First-principles data

* lanthanum yttrium oxide (LaYO3) (P3m1, trigonal): PBE calculated E_g^dir 4.452 eV
* PtHfS4, 2D sheet, +1% equibiaxial in-plane strain: rSCAN strain energy per atom 1.756 meV atom⁻¹, mean in-plane 2D stress (positive = tensile) 0.892 N/m
* cubic double perovskite AlSr2SbO6: HSE06@PBE calculated band gap E_g 3.58 eV
* HgSiNAs (P3m1, trigonal): PBE formation energy per atom 0.22 eV per atom
* Co2AsBr (P3m1, trigonal), external pressure of 4 GPa: r²SCAN calculated band gap E_g 0.00 eV
* InMnF4 (P-43m): MACE-MPA-0 (machine-learned potential) mean atomic volume 19.0 Å³/atom
* ZrTiN2 (P4/mmm), -2.4% biaxial strain in the (001) plane: PET-OMAD-S (machine-learned potential) strain energy per atom 26.41 meV atom⁻¹, mean in-plane normal stress in the tension-positive convention -17.53 GPa
* Ga5Li2 (P4/mbm, tetragonal): r²SCAN formation energy per atom -0.17 eV per atom
* Hf2SrBaO6 (Pmm2, orthorhombic), +3% biaxial strain in (100), no Poisson relaxation: PBEsol average electron effective mass 0.77 m0
* AlCu (Pm-3m, cubic): RPBE mean atomic volume 13.8 Å³/atom; vs lab value: AlCu (C2/m): volume = 14.03 Å³/atom (diffraction)
* HfPbLa2O6 (R-3, rhombohedral): PBEsol static dielectric constant κ 38.0
* SnTi2Sr3O9 (P4/mmm, tetragonal), uniaxial strain ε = -1.2% along [100]: MACE-MPA-0 (machine-learned potential) strain energy per atom 1.512 meV atom⁻¹, axial stress under uniaxial loading (tensile positive) -3.213 GPa
* GeHfO4 (Cmmm, orthorhombic): PBE (remark: without LO-TO splitting) top zone-centre optical mode 783 1/cm
* AlInO3 (C2/m, monoclinic): PBEsol (remark: doubtful) harmonic average of the effective mass of holes over crystal directions 4.325 m0
* LaCa3Ge8 (P-4m2, tetragonal), +0.5% (100) biaxial strain: PBE calculated band gap E_g 0.00 eV
* Al5Ni2IrRu2 (P4mm, tetragonal), +2.25% (001) biaxial strain: MACE-MPA-0 (machine-learned potential) strain energy per atom 13.73 meV atom⁻¹, mean in-plane normal stress in the tension-positive convention 7.297 GPa